Simulation summary

Experiment gives TiO2 (P42/mnm) an ionisation energy of 7.36 eV (single crystal, (001) face, photoelectron spectroscopy). Calculations on the (0 0 1) surface plane of TiO2(B) (film 18.8 angstroms in thickness) with GGA-PBEsol (remark: doubtful: the k-points may have missed a band edge, or a crossing of bands) yield an ionization potential of 7.0 eV.
With r²SCAN, we obtain for a 2D slab of rhombohedral Bi2Se3 (2-layer slab) an ionization potential of 5.8 eV.
With PBE+D3(BJ), we obtain for the ordered In0.4Ga0.6P (1 0 0) surface (Imm2, #44) (film 8.0 angstroms in thickness) an ionization potential of 5.4 eV.
Calculations on a 2D slab of WSSe with rSCAN (remark: doubtful) yield an ionization potential of 6.0 eV.
Calculations on the (100) surface of Zn2SeTe (Pmn21) (4.1 Å film) with GGA-PBEsol yield an ionization potential of 5.8 eV.
With AM05, we obtain for a thin (100)-oriented layer of HfO2 (t ≈ 10 Å, outermost O atoms replaced with Se) an ionization potential of 5.3 eV.
Calculations on a 2D slab of HfZrSnSe6 with GGA-PBE yield an ionization potential of 5.8 eV.
With GGA-PBEsol, we obtain for the CaMg2Bi2 (0001) surface (P-3m1, #164) (film 7.6 angstroms in thickness) an ionization potential of 3.9 eV.